Computed values

DFT-PBEsol gives In4GaP2Sb3 (R3m) (+1% biaxial strain in the (0001) plane) an average volume per atom of 30 A^3/atom.

HISS predicts that TaInSe2 (P-6m2) has an average volume per atom of 24 A^3/atom.

SCAN+rVV10 gives Ga3AlAs2P2 (Pmm2) an average volume per atom of 21 A^3/atom.

DFT (r2SCAN) gives Nb₆C₂ON₃ (Cm, monoclinic) (-2.4% biaxial strain parallel to (001)) an average volume per atom of 11 A^3/atom.

r2SCAN+rVV10 gives CrAlS₃ (Cmc2₁, orthorhombic) an average volume per atom of 19 A^3/atom.

DFT-PBEsol gives α-Mg (-1.2% axial strain in the [112̄0] direction) an average volume per atom of 22 A^3/atom. In experiments on unstrained Mg (P63/mmc), the volume is 23.24 Å³/atom (diffraction).

DFT (r2SCAN) gives W2ZnSi3 (P4mm) an average volume per atom of 14 A^3/atom.

PET-OMat-S (machine-learned potential) predicts that CsSbCl₆ (R3̄, rhombohedral) has an average volume per atom of 35 A^3/atom.

SCAN gives LaOsSi₃ (I4mm, tetragonal) (-2% biaxial strain parallel to (001)) an average volume per atom of 18 A^3/atom.

DFT (LDA) predicts that LiMgBi (P6₃mc, hexagonal) has an average volume per atom of 24 A^3/atom.

vdW-DF2 predicts that SrSn₂ (I4₁/amd, tetragonal) has an average volume per atom of 37 A^3/atom.

DFT-PBEsol gives YPO₂F₂ (P4̄m2, tetragonal) an average volume per atom of 12 A^3/atom.

r2SCAN+D3(BJ) gives TiSnPtS₆ (R3, rhombohedral) an average volume per atom of 21 A^3/atom.

DFT-PBEsol gives LuLiSSe (R3̄m, rhombohedral) an average volume per atom of 21 A^3/atom.

SevenNet-l3i5 (machine-learned potential) predicts that LaFe₂Si₂ (I4/mmm, tetragonal) has an average volume per atom of 16 A^3/atom.

PET-MAD-S 1.6 (machine-learned potential) gives Ba₄PoTe₃ (Pm3̄m, cubic) an average volume per atom of 44 A^3/atom.

B3LYP+SOC predicts that CdO (R3m, rhombohedral) (+2% axial strain in the [0001] direction) has an average volume per atom of 17 A^3/atom. When unstrained CdO (Fm-3m) is measured, the volume is 12.95 Å³/atom (diffraction).

SG4 predicts that Zn₂Sn₂As₃Sb (C2, monoclinic) (-1.6% biaxial strain parallel to (001)) has an average volume per atom of 26 A^3/atom.

DFT-PBEsol predicts that BaMgTe₂ (R3̄m, rhombohedral) has an average volume per atom of 33 A^3/atom.

DFT (r2SCAN) predicts that BeHgMgSe₃ (Imm2, orthorhombic) has an average volume per atom of 24 A^3/atom.

DFT-PBEsol predicts that SnSi₃ (P6̄m2, hexagonal) has an average volume per atom of 23 A^3/atom.

hybrid DFT (HSE06) predicts that HfPtPdCu (I4̄m2, tetragonal) (+0.8% biaxial strain parallel to (001)) has an average volume per atom of 16 A^3/atom.

HISS gives PtAu₂Zn₃ (P4/mmm, tetragonal) an average volume per atom of 15 A^3/atom.

hybrid DFT (HSE06) predicts that KLi₂F₃ (I4/mmm, tetragonal) has an average volume per atom of 12 A^3/atom.

PET-OMAD-S (machine-learned potential) predicts that RbKAuAs (Ama2) has an average volume per atom of 30 A^3/atom.

DFT (r2SCAN) predicts that Ge2Si3 (Cm) has an average volume per atom of 21 A^3/atom.

r2SCAN+D3(BJ)-ATM gives Cd₅SSe₄ (I4̄, tetragonal) an average volume per atom of 28 A^3/atom.

optB86b-vdW predicts that HgGeS (P3m1, trigonal) (+1.2% biaxial strain parallel to (0001)) has an average volume per atom of 26 A^3/atom.

DFT (r2SCAN) predicts that fluorite-type SrCl2 (Fm-3m) has an average volume per atom of 29 A^3/atom. Experiment gives it a volume of 28.30 Å³/atom (diffraction).

DFT (r2SCAN) gives CoCu₃ (R3̄m, rhombohedral) an average volume per atom of 11 A^3/atom.

r2SCAN+SOC gives ε-Au₃In an average volume per atom of 18 A^3/atom. In the lab, Au3In (Pmmn) shows a volume of 17.98 Å³/atom (diffraction).

rev-vdW-DF2 predicts that RbCu3TeSe (P3m1) has an average volume per atom of 29 A^3/atom.